Simulation summary

crystal  space group  case  method  remark  volume [Å^3/atom]  measured
Pb₂GeSi₅  P3m1  -  r2SCAN meta-GGA  -  24.9  -
CaTiF₆  Fm3̄m  -  PET-MAD-S 1.6 (machine-learned potential)  -  17.5  CaTiF6 (R-3m): volume = 16.99 Å³/atom (diffraction)
Cu₃N  P6₃22  -  r2SCAN meta-GGA  -  10.8  Cu3N (Pm-3m): volume = 13.87 Å³/atom (diffraction)
Nb3Rh  Pm-3n  -0.75% biaxial strain in the (001) plane  AM05  -  16.6  unstrained Nb3Rh (Pm-3n): volume = 16.73 Å³/atom (diffraction)
Sr3PbSe4  P4/mmm  -  DFT (PBEsol)  -  29.4  -
CsRbNaAlH₆  F4̄3m  -  DFT (PBEsol)  -  14.6  -
TiAl3-type Pd₃In  -  -  PET-OMat-S (machine-learned potential)  -  16.4  -
La₂HfZrN₂O₄  C2  -  r2SCAN+D3(BJ)  -  13.9  -
CsTlIn₂I₄  P2/m  -  AM05  -  46.3  -
Ta₂O₅  Cmmm  biaxially strained by +2.4% in the (100) plane  r2SCAN+rVV10  -  14.1  unstrained Ta2O5 (Pmmm): volume = 12.73 Å³/atom (diffraction)
CdHgMg₄S₆  P3m1  -  r2SCANh  -  23.5  -
Ag₃PS₄  Pmn2₁  -  OFR2  -  20.7  volume = 21.32 Å³/atom (diffraction)
NiCu₃  C2/m  -  r2SCAN meta-GGA  doubtful  11.1  -
Cu₂ZrP₂  P3̄m1  -  DFT-LDA  -  14.7  -
CaCd₂ZnO₄  Imma  -  MACE-MPA-0 (machine-learned potential)  -  12.9  -
In₂AlP₃  P3m1  -  PBEsol+D3(BJ)  -  23.4  -
SiO₂  I4̄2d  [110] axis strained uniaxially by +3%  DFT (PBEsol)  -  15.6  unstrained SiO2 (P3221): volume = 12.56 Å³/atom (diffraction)
In2GaAlP3Sb  Cm  -  DFT-LDA  -  24.2  -
YZrSb2  C2/m  -  HSE12  -  26.7  -
CaMg2Bi2  P-3m1  -  vdW-DF3-opt2  -  29.7  volume = 29.76 Å³/atom (diffraction)
SbTeBr  P2₁/m  -  MACE-MPA-0+D3(BJ) (machine-learned potential)  -  33.8  -
Li₂ZnGeTe₂Se₂  P1  -  PET-MAD-S 1.6 (machine-learned potential)  -  26.5  -
Mg₄ZnSe₅  R3̄m  -  r2SCAN meta-GGA  -  20.1  -
Hf₂CSe  R3m  -  TM  -  15.5  -